Computed values

When Ti12Mo4N15 (Fmm2) is calculated with r²SCAN, the crystallographic density D_x is 6.39 g/cm³, the energy relative to the most stable decomposition products is 36 meV atom⁻¹, the cohesive energy is 6.43 eV atom⁻¹ and the electronic DOS g(E_F) is 0.44 per eV per atom.
We ran HSE06 on ZnBeS2 (P41212) and found that its mean atomic volume is 17.7 Å^3/atom.
We ran r²SCAN on Tc2MnPd3 (P-62m) and found that its calculated energy band gap is 0.00 eV.
We ran HSE06 on Cs3Li2MgPSeS (P2_1/m) and found that its calculated energy band gap is 2.47 eV.
When Y2ThSiON4 (Fmm2) is calculated with HSE06, the calculated direct gap E_g^dir is 2.66 eV and the calculated SOC-corrected band gap is 2.67 eV.
When Ti2TaO6 (P4_2/mnm) is calculated with r²SCAN, the modulus of rigidity is 111 GPa and the elastic modulus is 288 GPa.
When SrZnO2 (Pnma) is calculated with HSE06, the calculated direct gap E_g^dir is 3.85 eV, the crystallographic density D_x is 5.57 g/cm³ and the energy relative to the most stable decomposition products is 0 meV atom⁻¹. In experiments on SrZnO2 (Pnma), the band gap is 3.95 eV (nanostructure, optical absorption edge).
When Ac3InO (Pm-3m) is calculated with revTPSS, the formation energy is -1.31 eV atom⁻¹.
We ran r²SCAN+rVV10 on MnW7Se15Br (Cm) and found that its mean atomic volume is 20.9 Å^3/atom.
We ran r²SCAN+rVV10 on CsIn2GaTh3Te3 (C2/m) and found that its net magnetization is 0.00 Bohr magnetons per atom.
We ran r²SCAN+U on LuFe2O5 (P21/c) and found that its modulus of rigidity is 74 GPa and its elastic modulus is 195 GPa.
When Ra4TiO6 (I4/mmm) is calculated with r²SCAN, the modulus of rigidity is 40 GPa and the elastic modulus is 104 GPa.